N2 Nb1 Ta1 (space group Pm) (uniaxial strain ∥ [100]: +2%) was studied in GGA-PBEsol, where its mean atomic volume equals 11.4 A^3/atom.

Cd2MnZnTe4 (space group Cm) was studied in GGA-PBE, where its mean atomic volume equals 33.4 A^3/atom.

LiPrTl2 (space group R-3m) (-1.2% biaxial strain in the (10-10) plane) was studied in MACE-MPA-0 (machine-learned potential), where its mean atomic volume equals 26.2 A^3/atom.

GeS2 (space group I-42d) was studied in GGA-PBE, where its mean atomic volume equals 25.4 A^3/atom. In experiments on GeS2 (I-42d), the volume is 22.88 Å³/atom (diffraction).

Within LDA, Co1 Mn1 (space group P-6m2) (uniaxial strain ∥ [0001]: +3%) is found to have a mean atomic volume of 9.9 A^3/atom.

Mo4 S1 Se7 (space group P3m1) (-1.5% isotropic strain within the (0001) plane) was studied in GFN1-xTB (tight binding) (remark: doubtful: it relaxed to a cell whose proportions differ from the given one's by over 8%), where its mean atomic volume equals 19.4 A^3/atom.

Within GGA-PBEsol, Nb3 O8 V1 (space group Cmmm) (uniaxial strain ∥ [010]: -2%) (remark: not the ground state) is found to have a mean atomic volume of 11.1 A^3/atom.

Within PET-OMat-S (machine-learned potential), Fe1 O6 Pb2 Ta1 (space group Fm-3m) (uniaxial strain ∥ [001]: -3%) (remark: not the ground state) is found to have a mean atomic volume of 12.6 A^3/atom.

Al2 Ni1 Rh1 (space group P4/mmm) (P = 12 GPa) was studied in PET-OMat-S (machine-learned potential), where its mean atomic volume equals 12.1 A^3/atom.

Ruddlesden–Popper Li2SrNb2O7 (space group I4/mmm) was studied in GGA-PBEsol, where its mean atomic volume equals 11.7 A^3/atom. In experiments on it, the volume is 11.76 Å³/atom (diffraction).

Si2 Sn1 (space group P3m1) (-2.4% isotropic strain within the (0001) plane) was studied in GFN1-xTB (tight binding), where its mean atomic volume equals 24.5 A^3/atom.

Within GGA-PBE, cubic CaF2 (+1% isotropic strain within the (001) plane) is found to have a mean atomic volume of 14.2 A^3/atom. When unstrained CaF2 (Fm-3m) is measured, the volume is 13.59 Å³/atom (diffraction).

Within GGA-PBE, Co1 Ho14 Mg6 Rh3 (space group Cm) is found to have a mean atomic volume of 25.9 A^3/atom.

Ag6 Ga1 Sn1 (space group Pmm2) (+3% isotropic strain within the (001) plane) was studied in GGA-PBEsol, where its mean atomic volume equals 17.7 A^3/atom.

O6 Pb1 Sr2 Zr1 (space group Pmm2) was studied in GGA-PBE, where its mean atomic volume equals 15.3 A^3/atom.

Nb1 Re1 S2 Se2 (space group P3m1) was studied in PBE+D3(BJ), where its mean atomic volume equals 18.8 A^3/atom.